First-principles data

In7N2P3As2 (Cm)
functional: GFN1-xTB (tight binding)
cell volume per atom: 23 Å³/atom

CrTaN2 (P4/mmm, no. 123)
functional: DFT-PBEsol
cell volume per atom: 10 Å³/atom

HfZrTi2O8 (P-4m2)
functional: SevenNet-l3i5 (machine-learned potential)
cell volume per atom: 11 Å³/atom

barium oxide (BaO) (P4/nmm, no. 129)
functional: DFT (LDA)
cell volume per atom: 19 Å³/atom

hcp Y (P63/mmc), -1.5% uniaxial strain along [11-20]
functional: PET-OMat-S (machine-learned potential)
cell volume per atom: 33 Å³/atom
observed: unstrained Y (P63/mmc): volume = 33.18 Å³/atom (diffraction)

molybdenum disulfide (MoS2) (R-3m, no. 166)
functional: r²SCAN+rVV10
cell volume per atom: 18 Å³/atom
observed: MoS2 (R3m): volume = 17.61 Å³/atom (diffraction)

β-Si3N4 (P63/m), +4.5% uniaxial strain along [11-20]
functional: MACE-MPA-0+D3(BJ) (machine-learned potential)
cell volume per atom: 11 Å³/atom
observed: unstrained Si3N4 (P63/m): volume = 10.40 Å³/atom (295 K, diffraction)

ordered Hf0.5Ti0.5Se2 (P2_1/m, no. 11), P21/m ordered phase, 50% dissimilar pairs
functional: SevenNet-0 (machine-learned potential)
cell volume per atom: 22 Å³/atom